DFT results

- CuAlSe2 (space group P42/m): HLE16 computed minimum vertical band gap 3.832 eV [measured: CuAlSe2 (I-42d): band gap = 2.67 eV (direct)]
- rock-salt MgSe (space group Fm-3m), +2.4% uniaxial strain along [001], other dimensions held: DD-r2SCANH computed minimum vertical band gap 3.981 eV [measured: unstrained MgSe (zinc blende, F-43m): band gap = 4.05 eV (300 K)]
- GaAl3BP5 (space group R3m, #160): DD-PBE0 computed minimum vertical band gap 1.615 eV
- Cs2ScAlTe4 (space group C2, #5), biaxially strained by +3% in the (001) plane: HSE06 hybrid DFT computed minimum vertical band gap 2.936 eV
- CuNbO3 (space group C2/m, #12), biaxially strained by +1.6% in the (001) plane: BLYP computed minimum vertical band gap 1.139 eV [measured: unstrained CuNbO3 (C2/m): smallest direct gap = 2.09 eV (powder, diffuse reflectance)]
- PtSSe (space group C2/m, #12): DD-r2SCANH computed minimum vertical band gap 1.526 eV
- GeBi2Te4 (space group R-3m, #166), at 1.5 gigapascals: HSE06 hybrid DFT computed minimum vertical band gap 0.891 eV [measured: GeBi2Te4 (trigonal, R-3m) at ambient pressure: band gap = 0.19 eV]
- AgAlTe2 (space group P-4m2): B1WC computed minimum vertical band gap 1.470 eV [measured: AgAlTe2 (chalcopyrite, I-42d): band gap = 2.2 eV]
- MgTe (space group R3m, #160): TASK computed minimum vertical band gap 4.752 eV [measured: MgTe (F-43m): band gap = 3.6 eV]
- Ca4TaNbN6 (space group C2, #5): r2SCAN+rVV10 computed minimum vertical band gap 1.951 eV
- Li2AgAsS4 (space group I-42m, #121): DD-RSH-CAM computed minimum vertical band gap 3.593 eV
- Pb3Ge3S2Se2Te2 (space group Cm, #8): evGW0@r2SCAN computed minimum vertical band gap 0.872 eV